| Formula | Symmetry | Case | Method | Result | experimental value |
|---|---|---|---|---|---|
| Ge2SbS3 | P2_1/m, no. 11 | calculated at 300 K | r2SCAN+rVV10 | median group speed of heat-carrying modes in the direction of best heat conduction 1.8 km s⁻¹; median lifetime of heat-carrying phonons along the direction of highest thermal conductivity 4.2 ps | - |
| cubic TaC | - | - | PBEsol+SOC | electron-phonon coupling strength 0.77; Σλ_ν/λ for the three lowest phonon branches (ν = 1–3) 77 %; superconducting Tc 7.9 K; anisotropic superconducting transition temperature 8.1 K; Tc^McMillan 9.1 K; superconducting transition temperature from the Allen–Dynes formula 9.5 K | electron–phonon coupling constant = 0.65 (rock salt, powder, by McMillan's formula, specific heat and Tc with McMillan formula), superconducting temperature = 9.7 K |
| Er2Rh3Si | R-3m, no. 166 | - | r²SCAN | maximum phonon wavenumber 379 cm^-1; mean vibrational frequency 152 cm^-1; θD (from mean phonon frequency) 291 K; widest phononic band gap 79 cm^-1; energy of zero-point lattice vibrations 28.2 meV atom⁻¹; heat capacity per unit mass at constant volume and 298 K 0.211 J g⁻¹ K⁻¹ | - |
| LaZnBiO | P4/nmm, no. 129 | - | HSE06 | high-frequency relative permittivity 11.4; RI 3.37; n_max − n_min 0.637; reflectance R (hν < Eg) 0.294; electronic polarisability 16.5 Å³ per formula unit | - |